First-principles data

Zr2PbC in P63/mmc, neutral Zr-on-Pb antisite, 32-atom cell / BEEF-vdW / D(E) averaged from about 0.4 eV below to about 0.4 eV above EF 0.518 states/eV per atom
Mo2Si in No. 140, Nb_Mo defect, 1 in 16 / HSE / D(E) averaged from about 0.4 eV below to about 0.4 eV above EF 0.540 states/eV per atom
antiferrodistortive strontium titanate, Bi_Ti defect, 1 in 8 / ωB97X / calculated maximum gap around the Fermi energy 1.810 eV / calculated energy gap between occupied and unoccupied states 0.000 eV [experimental value: undoped SrTiO3 (perovskite, I4/mcm): band gap 3.22 eV (single crystal, 8 K, photoluminescence)]
(0 1 0)-oriented GaNiV4 surface in No. 65, 12.4 Å film / r²SCAN / γ_surf 3.51 J/m^2
AlB2-type scandium diboride, Se_B defect, 1 in 16 / HSE / D(E) averaged from about 0.4 eV below to about 0.4 eV above EF 0.206 states/eV per atom
AgCoCu5 in No. 107, V_Ag^× defect, 35-atom cell / r²SCAN (remark: doubtful: the cells may be in different spin or electronic states, so their differences needn't come from the stated change) / D(E) averaged from about 0.4 eV below to about 0.4 eV above EF 0.405 states/eV per atom / spin polarization near the Fermi level -33.48 % / net spin magnetisation per cell 9.318 Bohr magnetons / largest atomic spin magnetic moment 2.004 Bohr magnetons
(0 0 1)-oriented Br4I2K2Te surface in No. 12, 6.4 Å film / r²SCAN+SOC (remark: doubtful: it includes the strain energy of another functional's geometry) / γ_surf 0.06 J/m^2
SbSe3Te4Y8 in No. 166, S_Te defect (site 1 of 2), 1 in 8 / mBEEF / D(E) averaged from about 0.4 eV below to about 0.4 eV above EF 0.441 states/eV per atom
lithium orthotantalate in No. 217 / r²SCAN / calculated maximum gap around the Fermi energy 4.967 eV / calculated energy gap between occupied and unoccupied states 4.967 eV [experimental value: Li3TaO4 (alloy, Fm-3m): band gap 4.65 eV]
V6PtGa in Pm-3, neutral Ga vacancy, 32-atom cell / r²SCAN / D(E) averaged from about 0.4 eV below to about 0.4 eV above EF 1.151 states/eV per atom
Fe2Ni2PdPt in No. 123 / HISS / D(E) averaged from about 0.2 eV below to about 0.2 eV above EF 0.316 states/eV per atom / spin polarization near the Fermi level -34.65 % / largest atomic spin magnetic moment 3.384 Bohr magnetons
molybdenum dioxide, (111) thin film, about 8 Å thick / GGA-PBEsol / largest atomic spin magnetic moment 1.382 Bohr magnetons